Simulation summary

rhombohedral KO3Br [R3m], -2% equibiaxial strain in (0001) by PBE => hole mass (harmonic mean over directions) 1.621 m_e, energy relative to the unstrained cell 2.237 meV/atom, mean in-plane stress, positive in tension -0.840 GPa
orthorhombic HfTaSi4 [F222] by RPBE => formation energy -0.4 eV per atom
SbTaP2I2 [P-6m2] by PBEsol => density of states within about 0.2 eV of the Fermi level 0.451 states/eV per atom
monoclinic Ge4Si [C2/m], +0.8% equibiaxial strain in (100) by PBE => energy relative to the unstrained cell 1.500 meV/atom, mean in-plane stress, positive in tension 1.199 GPa
rhombohedral GaAlO3 [R3c], under an applied pressure of 10 GPa by GW (G₀W₀@PBE) => computed band gap 6.7 eV; vs experiment: GaAlO3 (alloy, R-3c): band gap = 6.45 eV (film, XPS energy-loss onset)
TaWSe4 [P-6m2], +1% uniaxial strain along [11-20] by PBE+D3(BJ) => volume 21 Å³ per atom
HfSn2S6, two-dimensional crystal by PBEsol => electron affinity 5.6 eV
orthorhombic W2MoO9 [Cmmm], +1.2% equibiaxial strain in (001) by PBE => longest distance from O to its first shell of neighbours 1.939 Å, strain normal to the (001) plane -0.140 %
GeSiO4 [P21], +0.75% shear strain between [001] and [010] by PBEsol => electron effective mass 0.67 electron masses
orthorhombic SnSi3O8 [Immm], under biaxial strain of -3% in the (001) plane, other dimensions fixed by SevenNet-l3i5 (machine-learned potential) => energy relative to the unstrained cell 41.27 meV/atom, mean in-plane stress, positive in tension -25.71 GPa
tetragonal SiGe [I-4m2] by PBE+SOC (remark: doubtful: it includes the strain energy of another functional's geometry) => formation energy 0.3 eV per atom
L21 VMn2Si by LDA => density of states within about 0.2 eV of the Fermi level 0.834 states/eV per atom, mean Fermi velocity 2.471 10⁵ m/s, largest spin moment on one atom 0.001 μB